DFT results

Ga₄Se₃S [Cm] by PBEsol+D3+SOC → calculated minimum vertical band gap 1.031 eV
Sc₃AlGaN₅ [Imm2] by DFT-r2SCAN → calculated bandgap energy 1.23 eV
B11 TiAg [P4/nmm], (100) surface, 10.1 Å film by EAM (force field) → surface formation energy 1.30 J/m2
Al₂InGa₂P₅ [Imm2] by DFT-PBE → average nearest-neighbor distance around Al (CN = 4) 2.391 Å
GeCSi₄ [P-1], (110)-oriented surface, 13.8 Å thick by WC (remark: doubtful: the gap is so narrow that the bands may be crossed or inverted) → calculated bandgap energy 0.07 eV
NiCu5 [C2/m] by EAM (force field) → V/N 11.8 A^3/atom
B2 NiAl, (110)-oriented surface, 8.2 Å thick by DFT-PBEsol → average DOS within approximately ±0.2 eV of the Fermi level 0.511 states/eV per atom
CoNiGeSi [P21] by DFT-r2SCAN (remark: doubtful: it includes the strain energy of another functional's geometry) → formation energy from the elements -0.22 eV atom⁻¹
SiGe₅N₈ [R-3m] by DFT (LDA) → average electron effective mass 0.40 m0
rutile-type IrO₂, Sn_{Ir}, substituted fraction x = 1/8 by DFT-PBE → average DOS within approximately ±0.4 eV of the Fermi level 0.448 states/eV per atom
rock-salt MgSe, neutral Cuᵢ, Se-rich environment, 54 atoms per supercell by DFT (LDA) (remark: doubtful: it includes the strain energy of another functional's geometry) → E_form 2.11 eV
epsilon-InSe [P-6m2], sheet, 1 layer by PBE0@PBE → calculated minimum vertical band gap 3.055 eV; vs experiment: InSe (P-6m2): optical gap = 1.9 eV (film, 2 layers, 300 K, photoluminescence)
Sc2BAlN4 [P3m1] by DFT-PBE → calculated bandgap energy 2.61 eV
Fe2Co [Fmmm] by DFT-PBE → average DOS within approximately ±0.2 eV of the Fermi level 0.600 states/eV per atom, Fermi-surface average of vF 4.249 10⁵ m/s, spin polarization P close to the Fermi level -31.03 %, largest on-site spin moment 2.544 μ_B
anatase-type SnO2 [I41/amd] by HSEsol → calculated largest eigenvalue gap in the neighborhood of the Fermi level 3.100 eV, calculated energy gap between occupied and unoccupied states 3.100 eV; vs experiment: SnO2 (P42/mnm): band gap = 3.6 eV (n-type)
CoFe [P2₁/m], (010)-oriented surface, 4.0 Å thick by DFT-PBE → net magnetic moment μ 2.31 μB/atom
Sr₇Ca [Fm-3m] by MACE-MPA-0 (machine-learned potential) → B0 13 GPa
CdZn₃S₄ [P3m1], neutral V_{S} (site 1 of 4), 32-atom supercell, elemental reference states by DFT-PBEsol → E_form 3.78 eV
Ti₂MoAl [Fm-3m], (110)-oriented surface, 8.9 Å thick by DFT (LDA) → electron work function 4.65 eV
A15 Nb₃Ga by DFT-r2SCAN → formation energy from the elements -0.24 eV atom⁻¹
orthorhombic SrCuO₂, neutral Liᵢ, 32-atom supercell, elemental reference states by DFT-r2SCAN (remark: doubtful: it includes the strain energy of another functional's geometry) → E_form -0.77 eV
SnGeSeS, sheet by r2SCAN+rVV10 → ionisation energy 4.89 eV
HfSnS4 [Imma], (110) surface, 10.2 Å film by DFT-PBE (remark: doubtful: it includes the strain energy of another functional's geometry) → surface formation energy 0.32 J/m2
MgSiN₂ [R3m], (11-20)-oriented surface, 6.2 Å thick by PBE+D3(BJ) (remark: doubtful: it includes the strain energy of another functional's geometry) → surface formation energy 1.39 J/m2
WSiC₂ [P6₃mc] by PET-OMat-S (machine-learned potential) (remark: without LO-TO splitting) → highest optical phonon frequency at Γ 802 1/cm
inverse Heusler Mn₂CoSi, (110)-oriented surface, 4.0 Å thick by DFT-PBE → average DOS within approximately ±0.2 eV of the Fermi level 0.763 states/eV per atom, spin polarization P close to the Fermi level -37.91 %, largest on-site spin moment 3.648 μ_B
MgZnI₄ [P2/m], nanosheet, 1-layer slab by PBE+D3(BJ) → CBM depth below vacuum 4.13 eV
MgZnTe2 [P3m1] by PET-MAD-S 1.6 (machine-learned potential) → V/N 31.1 A^3/atom
In₂SeS [C2/m] by LAK → average electron effective mass 0.27 m0
fcc Ni, neutral Niᵢ, 27 atoms per supercell by DFT (LDA) (remark: doubtful) → net spin magnetic moment per cell 15.8 μ_B
Al₂Cu, (101)-oriented slab, ~10 Å thick, outermost Cu replaced by Ir by PW91 (remark: doubtful) → average DOS within approximately ±0.2 eV of the Fermi level 0.354 states/eV per atom
Hf₃Ge₂ [P4/mbm], (100)-oriented surface, 10.7 Å thick by DFT (LDA) → average DOS within approximately ±0.2 eV of the Fermi level 0.918 states/eV per atom